Calculated properties

| Crystal | Space group | System | Theory | Mean lattice thermal conductivity at 300 K by the Boltzmann equation in r2SCAN [W/(m K)] | Lattice thermal conductivity in its worst direction at 300 K by the Boltzmann equation in r2SCAN [W/(m K)] | Ratio of the best direction's lattice thermal conductivity to the worst's at 300 K by the Boltzmann equation in r2SCAN | Mean width of the phonons, as a share of their frequency, at 300 K by the Boltzmann equation in r2SCAN [%] | Share of the lattice thermal conductivity that is tunnelling between modes at 300 K by the Boltzmann equation in r2SCAN [%] | lab value |
|---|---|---|---|---|---|---|---|---|---|
| Cu2ZnSnS4 | I-42m | temperature: 300 | Boltzmann equation in r2SCAN | 9.84 | 9.48 | 1.06 | 1.98 | 1.63 | thermal conductivity 3 W/(m K) (300 K, measured total conductivity of a poor electrical conductor) |
| B1 SrSe | - | temperature: 300 | Boltzmann equation in r2SCAN+rVV10 | 17.72 | 17.72 | 1.00 | 0.66 | 0.48 | - |